1. Ba3Au9Sn2 [Immm, orthorhombic]: DFT-r2SCAN spectral extent of optical hyperbolicity 0.00 eV, mean imaginary dielectric constant ε₂ due to interband transitions at wavelengths of 800 to 2500 nm 42
2. Er7Au2Te2 [C2/m, monoclinic]: DFT-r2SCAN volume per atom 26.8 Å^3/atom [experiment: volume = 26.43 Å³/atom (293 K, diffraction)]